Computed values

When bulk As2Se3 (phase not stated) is measured, the smallest direct gap is 2.2 eV (single crystal, optical absorption and photoconduction). We ran PBE0@PBE on an atomically thin sheet of monoclinic As2Se3 in C2/m, monoclinic (4 monolayers) and found that its calculated lowest direct bandgap is 1.720 eV.
In experiments on bulk InS (Pnnm), the smallest direct gap is 2.45 eV (single crystal, 290 K, electroreflectance). When orthorhombic InS(001) surface (7.9 Å thick) is calculated with HSE06@PBE, the calculated lowest direct bandgap is 2.043 eV.
When bulk In3PAs2 (alloy, F-43m) is measured, the band gap is 0.7 eV (0 K, transmission edge and photoluminescence). We ran HSEsol on orthorhombic In3PAs2(110) surface in C2221, orthorhombic (17.1 Å thick) and found that its calculated lowest direct bandgap is 1.399 eV.
When monoclinic In3AlAs4(010) surface in Cm, monoclinic (10.5 Å thick) is calculated with DFT-PBEsol, the calculated lowest direct bandgap is 0.948 eV.
Experiment gives bulk BiI3 (R-3) a smallest direct gap of 1.96 eV (single crystal, spectroscopic ellipsometry). When an atomically thin sheet of rhombohedral BiI3 in R-3, rhombohedral (3 monolayers) is calculated with PBE0@PBE, the calculated lowest direct bandgap is 3.775 eV.
Experiment gives bulk NaNbO3 (Pbcm) a smallest direct gap of 4.45 eV (295 K, spectroscopic ellipsometry). We ran PBE0@PBE on rhombohedral NaNbO3(11-20) surface in R3c, rhombohedral (10.8 Å thick) and found that its calculated lowest direct bandgap is 5.220 eV.
Measurements on SiO2 (P42/mnm) find an optical gap of 8.75 eV (single crystal, 290 K, optical absorption threshold). We ran DFT-HSE06 on α-cristobalite SiO2 in P41212, tetragonal and found that its calculated lowest direct bandgap is 7.421 eV.
We ran DFT (LDA) on rhombohedral SrCdF4(11-20) surface in R-3m, rhombohedral (5.9 Å thick) and found that its calculated lowest direct bandgap is 4.184 eV.